Calculated properties

We ran DFT (PBE) on HfZrSi₂O₈ (I-4m2, No. 119) (biaxially strained by -4.5% in the (110) plane, cell otherwise fixed) and found that its orientationally averaged effective hole mass (harmonic average) is 2.191 m_0.
When TaSbO₅ (I4mm, No. 107) is calculated with DFT (PBEsol), the formation energy from the elements is -1.90 eV/atom.
We ran PET-OMat-S (machine-learned potential) on Al₂InN₃ (aluminum indium nitride) (I4/mmm, No. 139) and found that its formation energy from the elements is -0.54 eV/atom.
We ran DFT-LDA on TaAl3 (Cmmm) and found that its density of electronic states g(E) within roughly 0.2 eV on either side of the Fermi level is 0.495 states/eV per atom and its average Fermi velocity is 5.462 10⁵ m/s.
We ran GW (G0W0@PBE) on cubic perovskite rubidium magnesium fluoride and found that its calculated bandgap is 11.26 eV.
As measured, Cu2S (rhombic, P21/c) has a density of 5.6 g/cm³ (288 to 298 K). We ran DFT (PBE) on copper(I) sulfide (F-43m, No. 216) and found that its mass density is 5.904 g/cc, its average nearest-neighbor distance ⟨dNN⟩ is 2.441 angstrom, its lattice parameter a is 5.636 angstrom and its ⟨dNN⟩ (S site, 4-fold coordination) is 2.441 angstrom.
When In₃Na₅O₄ (indium sodium oxide) (Pmm2, No. 25) (+1% axial strain in the [010] direction) is calculated with r2SCAN meta-GGA, the lattice parameter a is 3.488 angstrom, the lattice parameter b is 7.682 angstrom, the unit cell dimension c is 8.007 angstrom, the mass density is 4.051 g/cc, the average nearest-neighbor distance ⟨dNN⟩ is 2.244 angstrom and the min. In–1NN distance is 2.136 angstrom.
When Sr2OBr2 (Cmmm) is calculated with DFT (PBEsol) (remark: without LO-TO splitting), the highest optical phonon frequency at Γ is 397 cm^-1.
When HfSnS4 (P-4m2) is calculated with SevenNet-0 (machine-learned potential), the cell volume per atom is 21.3 Å³ per atom.
We ran PW91 on CsAgCl₂ (cesium silver chloride) (P-3m1, No. 164) (remark: doubtful) and found that its orientationally averaged effective hole mass (harmonic average) is 1.683 m_0.
As measured, InP (F-43m) has a Young's modulus of 86 GPa. As measured, InP (zincblende, F-43m) has a shear modulus of 36.5 GPa (isotropic polycrystal average). When wurtzite InP (P63mc) is calculated with RPBE+D3, the VRH shear modulus G is 30.16 GPa, the Young's modulus (Voigt–Reuss–Hill average) is 77.57 GPa, the elastic modulus C11 is 103.5 GPa, the elastic modulus C12 is 43.69 GPa and the elastic modulus C13 is 31.44 GPa.
When Zr₆TiGeO₁₆ (C2, No. 5) is calculated with r2SCAN meta-GGA, the lattice parameter a is 11.63 angstrom, the lattice parameter b is 5.032 angstrom, the unit cell dimension c is 10.07 angstrom, the mass density is 5.780 g/cc, the average nearest-neighbor distance ⟨dNN⟩ is 1.962 angstrom and the conventional unit-cell parameter β is 115.8 deg.
As measured, LiHS (Pmc21) has a volume of 15.81 Å³/atom (diffraction). When lithium hydrosulfide (Pmc2₁, No. 26) is calculated with DFT (PBE), the cell volume per atom is 15.9 Å³ per atom.
When ordered Ge₀.₁₂₅Si₀.₈₇₅ (R3m, No. 160) (ε_biax = -2% in the (0001) plane) is calculated with DFT-LDA, the out-of-plane strain ε⊥ for the (0001) orientation is 0.925 %.
When BaTaO₃ (barium tantalum oxide) (Pm-3m, No. 221) is calculated with CHGNet 0.3.0 (machine-learned potential), the polycrystalline P-wave velocity is 4.847 km/s, the polycrystalline shear wave velocity is 2.298 km/s and the Debye temperature derived from elastic moduli is 318.5 K.
When a 2D sheet of ordered TiS₁.₅Se₀.₅ (-2% uniaxial strain along the shortest lattice vector) is calculated with revPBE (remark: doubtful: the gap is so narrow that the bands may be crossed or inverted), the calculated bandgap is 0.12 eV.
When Hf₃Zr₂S₃Se₇ (P3m1, No. 156) (ε_biax = +1.5% in the (0001) plane) is calculated with r²SCAN+D3(BJ), the lattice parameter a is 3.784 angstrom, the unit cell dimension c is 30.27 angstrom, the mass density is 6.048 g/cc, the average nearest-neighbor distance ⟨dNN⟩ is 2.646 angstrom, the min. Hf–1NN distance is 2.562 angstrom and the d_max from Hf to its first coordination shell is 2.688 angstrom.
We ran DFT (PBEsol) on Ga3PAsBi (Imm2) and found that its cell volume per atom is 24.4 Å³ per atom.
When ordered InSe₀.₅S₀.₅ (P6₃mc, No. 186) is calculated with PET-OMat-S+D3(BJ) (machine-learned potential), the VRH shear modulus G is 14.55 GPa, the Young's modulus (Voigt–Reuss–Hill average) is 37.95 GPa, the elastic modulus C11 is 71.53 GPa, the elastic modulus C12 is 28.30 GPa, the elastic modulus C13 is 16.64 GPa and the elastic modulus C33 is 40.12 GPa.
We ran DFT (PBEsol) on PdRuSi (palladium ruthenium silicide) (P-62m, No. 189) and found that its formation energy from the elements is -0.44 eV/atom.
We ran PBE+D3(BJ) on W2MoS3Se3 (Cm) (+1.6% biaxial strain in the (001) plane) and found that its cell volume per atom is 19.1 Å³ per atom.
We ran GW (G0W0@PBE) on Al2SeS (P-6m2) (on the lattice of Ga2SeS) and found that its calculated bandgap is 1.99 eV.
When NiCu₅ intermetallic (C2/m, No. 12) (ε_biax = -0.75% in the (001) plane) is calculated with DFT-LDA, the calculated bandgap is 0.00 eV.
When Ta₃AlC₂ MAX phase is calculated with DFT-LDA, the density of electronic states g(E) within roughly 0.4 eV on either side of the Fermi level is 0.197 states/eV per atom.